LiAlF4 (No. 215) was studied in HSE06@PBE, where its calculated smallest valence-to-conduction band gap at the same k-point equals 9.634 eV.
AgTlTe (No. 62) was studied in HSE06@PBE, where its calculated smallest valence-to-conduction band gap at the same k-point equals 1.212 eV.
wurtzite MgTe(10-10) surface (4.0 Å film) was studied in LDA, where its calculated smallest valence-to-conduction band gap at the same k-point equals 2.760 eV. Measurements on bulk MgTe (β, wurtzite, P63mc) find a band gap of 3.49 eV (direct).
A sheet of α-SnO (P4/nmm) (3 layers) was studied in PBE+D3(BJ), where its calculated smallest valence-to-conduction band gap at the same k-point equals 1.932 eV. In experiments on bulk SnO (P4/nmm), the smallest direct gap is 2.27 eV.
The (110) surface of stishovite (SiO2) (P42/mnm) (11.9 Å film) was studied in HSE06@PBE, where its calculated smallest valence-to-conduction band gap at the same k-point equals 6.074 eV. In the lab, bulk SiO2 (P42/mnm) shows an optical gap of 8.75 eV (single crystal, 290 K, optical absorption threshold).
Within HSE06@PBE, scheelite-type SrMoO4(001) surface (No. 88) (12.2 Å film) is found to have a calculated smallest valence-to-conduction band gap at the same k-point of 5.473 eV.
A (001) surface slab of ZrO2 (about 14 Å thick) was studied in HSE06@PBE, where its calculated smallest valence-to-conduction band gap at the same k-point equals 5.189 eV.
6H-ZnS(10-10) surface (4.3 Å film) was studied in HSE06@PBE, where its calculated smallest valence-to-conduction band gap at the same k-point equals 1.869 eV. When bulk ZnS (6H, P63mc) is measured, the band gap is 3.84 eV.